Simulation summary

| formula | space group | theory | computed VBM–CBM gap [eV] | experimental value |
|---|---|---|---|---|
| rhombohedral Cd₂P₂Se₆ | R-3, rhombohedral | r2SCAN+rVV10 | 1.64 | band gap = 2.29 eV |